formula, symmetry, case, functional, remark, result, observed
Rb₃Cr₃Se₅S, Cm, -, DFT (LDA), -, total magnetic moment per atom 0.75 μB per atom, -
CoSi, Pnma, +2.4% equibiaxial strain in (001), DFT-PBEsol, without LO-TO splitting, highest optical phonon frequency at Γ 424 cm-1, "unstrained CoSi (P213): highest zone-centre phonon 420 cm⁻¹ (single crystal, infrared reflectivity)"
Zr₃Ag₃Cu₂, P6̄2m, -, PET-OMAD-S (machine-learned potential), without LO-TO splitting, highest optical phonon frequency at Γ 219 cm-1, -
beta-TeO₃, -, -3% equibiaxial strain in (112̄0), DFT-PBEsol, -, frequency of the lowest Γ-point optical mode (negative values denote imaginary frequencies) 196.4 cm-1; mean electronic dielectric constant ε∞ 5.162; n∞ (orientational average) 2.272, -
Cs₂LiOCl, P4/mmm, -, DFT-PBEsol, -, mean atomic volume 26.6 Å^3/atom, -
α-Sr2VO4, I4/mmm, "+3% biaxial strain in the (001) plane, other dimensions held", optB88-vdW, -, electronic density of states near the Fermi level (within about 0.2 eV) 0.431 states/eV per atom; spin polarisation near the Fermi level 85.49 %; maximum atom-resolved spin moment 0.737 μ_B, -
Ca₂PtH₄, I4/mmm, -, B3PW91, -, computed lowest direct bandgap 1.584 eV, -
Li₄AgCl₅, R3m, -, TASK, -, electron effective mass m* 1.01 mₑ, -
Ti6Nb3NiPd2, Cmmm, -, DFT (r2SCAN), without LO-TO splitting, highest optical phonon frequency at Γ 265 cm-1, -
AlTe, C2/m, -, DFT-PBEsol, -, mean atomic volume 24.3 Å^3/atom, -
TiTa₂W₃N₆, P3m1, -, optB88-vdW, -, computed band gap Eg 0.00 eV, -
Ti₅Co, P4/mmm, -, BEEF-vdW, -, total magnetic moment per atom 0.00 μB per atom, -
TiZrSeTe3, P3m1, -, DFT (LDA), -, mean atomic volume 25.6 Å^3/atom, -
SrAl₂Sb₂, R3̄m, -, hybrid DFT (HSE06), -, computed band gap Eg 0.37 eV, -
In2Al2N3As, C2, -, PBEsol on HSE06 bands+SOC, -, "direction-averaged μe at 300 K 1283 cm² V⁻¹ s⁻¹; μh (300 K, directional average) 113.4 cm² V⁻¹ s⁻¹", -
SiGe, Cm, under 3 GPa pressure, hybrid DFT (HSE06), -, computed lowest direct bandgap 1.511 eV, -
Al₄TeSeS₂, R3m, under 2 GPa pressure, GW (G0W0@r2SCAN), -, computed band gap Eg 1.42 eV, -
YSi₂, P6/mmm, +1.2% [0001]/[11̄00] shear strain, MN15-L, -, electronic density of states near the Fermi level (within about 0.2 eV) 0.575 states/eV per atom; ⟨vF⟩ 7.066 10⁵ m/s, -
Heusler TiCu₂Al, -, -0.8% equibiaxial strain in (001), DFT-PBEsol, without LO-TO splitting, highest optical phonon frequency at Γ 300 cm-1, -
Rb₂MgH₄, I4/mmm, -, DFT (r2SCAN), -, mean atomic volume 17.4 Å^3/atom, -
LaRu₂GeP, I4mm, -, hybrid DFT (HSE06), -, "elastic constant C33 159.5 GPa; elastic constant C44 90.84 GPa; νH 0.221; speed of sound (longitudinal, polycrystalline) 5.561 km s⁻¹; aggregate shear-wave velocity VS 3.330 km s⁻¹; elastic Debye temperature θD 421.6 K", -
Sn₂TaNbO₇, Cm, +2% strain applied along the [001] axis, optB86b-vdW, -, computed band gap Eg 1.81 eV, -
ZrIrPtZn, I-4m2, -, DFT (LDA), -, electronic density of states near the Fermi level (within about 0.2 eV) 0.318 states/eV per atom; ⟨vF⟩ 7.261 10⁵ m/s, -
Mg₂Si₂Bi₃Sb, C2, -, DFT-PBEsol, -, "shear modulus (VRH average) 14.78 GPa; Young's modulus E in the Hill approximation 39.36 GPa; νH 0.332; speed of sound (longitudinal, polycrystalline) 3.256 km s⁻¹; aggregate shear-wave velocity VS 1.634 km s⁻¹; elastic Debye temperature θD 171.8 K", -